[PBE] Ba1 Ho2 O5 Pd1 (P4/mbm) (remark: 4f levels left out): theoretical electronic band gap = 2.02 eV
[r2SCAN+U] Cl6 Mn1 Ra2 (Fm-3m): theoretical electronic band gap = 3.66 eV
[r²SCAN] Ga5 Os3 Y4 (P-1): theoretical electronic band gap = 0.00 eV
[HSE06] Ga4 Si1 Te4 (I-4): theoretical electronic band gap = 1.80 eV
[HSE06] scheelite-type PbWO4 (I41/a): theoretical electronic band gap = 4.31 eV; vs experimental value: band gap = 3.9 eV (scheelite)
[r²SCAN] Cl5 O7 Ta4 (Pmmm): theoretical electronic band gap = 1.03 eV
[PBE] Ac2O2Se (I4/mmm): theoretical electronic band gap = 2.56 eV
[HSE06] lithium dimolybdate (Li2Mo2O7) (C2): theoretical electronic band gap = 5.47 eV
[GW (G₀W₀@r2SCAN)] double perovskite barium indium tantalate, start: r²SCAN: theoretical electronic band gap = 6.39 eV
[r2SCAN+rVV10] Au1 Na1 Te1 (P63/mmc), no spin: theoretical electronic band gap = 0.00 eV
[HSE06] As2 Cs3 Cu3 (R-3m): theoretical electronic band gap = 2.05 eV
[r2SCANh] LiBeB3N4 (P-6m2): theoretical electronic band gap = 4.23 eV
[r2SCAN+D4] NO3Br (P21): theoretical electronic band gap = 2.93 eV
[r²SCAN] As1 Na1 Se2 (Cc): theoretical electronic band gap = 1.36 eV; vs experimental value: As1 Na1 Se2 (gamma, monoclinic Pc): band gap = 1.87 eV (powder, 300 K, diffuse reflectance)
[r2SCAN+rVV10] potassium calcium bromide (KCaBr3) (Cmcm): theoretical electronic band gap = 5.04 eV
[r2SCAN+D4] Cl1 S3 (C2): theoretical electronic band gap = 2.32 eV
[HSE06] mercury(II) bromide iodide (HgIBr) (P21): theoretical electronic band gap = 3.00 eV; vs experimental value: HgIBr (alloy, Cmc21): band gap = 2.7 eV (approximate absorption edge from UV-vis diffuse reflectance)
[an optimally tuned hybrid with spin-orbit coupling] cubic cesium perchlorate: theoretical electronic band gap = 10.34 eV
[HSE06] wakefieldite (yttrium orthovanadate): theoretical electronic band gap = 4.49 eV; vs experimental value: optical gap = 3.78 eV (at an unstated temperature, by optical absorption, on a single crystal)
[r2SCAN+rVV10] cesium germanium chloride (CsGeCl3) (P212121): theoretical electronic band gap = 3.91 eV
[HSE06] Rb2Pt3Se4 (Fmmm): theoretical electronic band gap = 1.95 eV
[HSE06] Au1 Cs1 Mg1 Te2 (Cmme): theoretical electronic band gap = 2.86 eV
[DD-r2SCANH with spin-orbit coupling] Hf2 Lu1 O8 Ta1 (Fmm2): theoretical electronic band gap = 6.58 eV
[DD-r2SCANH with spin-orbit coupling] lead hexachloroplatinate (PbPtCl6) (R-3m): theoretical electronic band gap = 3.10 eV
[HSE06] TlCdBr3 (Pnma): theoretical electronic band gap = 3.58 eV
[HSE06] Al2 As2 Cs2 O7 (Imm2): theoretical electronic band gap = 4.85 eV
[r²SCAN] full-Heusler Ba2HgPb: theoretical electronic band gap = 0.00 eV
[r2SCAN+U] CdMnOF2 (Cc): theoretical electronic band gap = 0.93 eV
[HSE06] Ge2RuI6 (C2/m): theoretical electronic band gap = 0.98 eV
[r2SCANh] LiBa2Rh (Fm-3m): theoretical electronic band gap = 0.00 eV
[an optimally tuned hybrid with spin-orbit coupling] strontium aluminum niobate (Sr2AlNbO6) (Fm-3m): theoretical electronic band gap = 5.20 eV
[r²SCAN] Na1 Sb1 Tl2 (P4/mmm): theoretical electronic band gap = 0.00 eV